Compound	Space group	Case	Functional	Result	experiment
Ga4Sb3As	Cm	+2% biaxial strain in the (001) plane, other dimensions held	DFT-PBE	energy relative to the unstrained cell 7.189 meV/atom; mean in-plane stress, positive in tension 2.054 GPa	-
bcc iron	-	-	DFT-PBE	volume 11.5 Å³/atom	volume = 11.73 Å³/atom (diffraction)